Simulation summary

We ran r2SCAN on Cu3 Pt1 [Cmmm, No. 65] and found that its energy of formation is -0.13 eV/atom. In experiments on Cu3 Pt1 (Pm-3m), the formation enthalpy is -43.2 kJ/mol.
When ilmenite-type ZnTiO3 is calculated with HSE06, the energy of formation is -2.54 eV/atom. As measured, it has a formation enthalpy of -309.1 kcal/mol (298 K).